LDA run on InMnP (P4/nmm), on the lattice of MgMnP (remark: doubtful: it relaxed to a cell whose proportions differ from the given one's by over 8%) finished: DOS near EF (about ±0.2 eV) = 1.005 states/eV per atom, highest spin moment of any atom = 0.000 μ_B
r²SCAN run on Sr3CaSe8 (No. 3), +2.4% uniaxial strain along [001] (remark: without LO-TO splitting) finished: highest phonon wavenumber at q = 0 (without LO–TO splitting) = 249 cm^-1
MN15-L run on In3AlP3Sb (No. 160) finished: reciprocal of the direction-averaged inverse hole effective mass = 0.227 m_0
HISS run on BeHg3S4 (No. 121) finished: incompressibility = 74 GPa
r²SCAN run on TiMo5 (No. 65) (remark: without LO-TO splitting) finished: highest phonon wavenumber at q = 0 (without LO–TO splitting) = 287 cm^-1
r2SCAN+rVV10 run on Zr3SSeTe4 (No. 156), +1% biaxial strain in the (0001) plane finished: unit-cell edge length a = 3.937 Å, lattice parameter c = 19.54 Å, ρ_calc = 5.667 g/cm3, mean NN distance = 2.789 Å, min. S–1NN distance = 2.584 Å, distance from sulfur to the furthest atom in its first coordination sphere = 2.584 Å
r²SCAN run on FeC2N2S2 (No. 12) (remark: not the ground state) finished: calculated energy band gap = 0.36 eV; vs expt.: band gap 3.2 eV (powder, diffuse reflectance)
LDA run on CsCl-type RuSi, -3.6% uniaxial strain along [111], other dimensions held finished: calculated energy band gap = 0.00 eV; vs expt.: unstrained RuSi (P213): band gap 0.26 eV (electrical transport)
HSE12 run on RhPt (No. 129) (remark: without LO-TO splitting) finished: highest phonon wavenumber at q = 0 (without LO–TO splitting) = 250 cm^-1
PBEsol run on moganite (SiO2), +1% biaxial strain in the (010) plane (remark: without LO-TO splitting) finished: highest phonon wavenumber at q = 0 (without LO–TO splitting) = 1173 cm^-1; vs expt.: unstrained SiO2 (P42/mnm): highest zone-centre phonon 966.2 cm⁻¹ (Raman)
r2SCAN+D4 run on GaS (No. 58), +2% uniaxial strain along [100] finished: E(ε) − E(0) = 0.200 meV per atom, uniaxial stress σ (positive in tension) = 0.156 GPa
SevenNet-0 (machine-learned potential) run on ScNi4Ga (F-43m) finished: average volume per atom = 12.9 Å³ per atom
PBEsol run on CdGa2Se2Te2 (C2), on the lattice of MgGa2Se2Te2 finished: mean NN distance = 2.519 Å, avg. NN distance at the Cd site (4 neighbors) = 2.728 Å
PBEsol run on CdFe2SiP (No. 107) finished: incompressibility = 167 GPa
PET-MAD-S 1.6 (machine-learned potential) run on Ag3TaSe2Te2 (No. 35) finished: Voigt–Reuss–Hill shear modulus = 9.92 GPa, polycrystalline Young's modulus (Hill) = 25.35 GPa, ν (Hill average) = 0.278, longitudinal sound speed in the polycrystalline material = 2.325 km s⁻¹, polycrystalline transverse sound velocity = 1.290 km s⁻¹, θD from elastic constants = 134.8 K
SG4 run on HfZrPt4Ni2 (No. 139) finished: average volume per atom = 14.8 Å³ per atom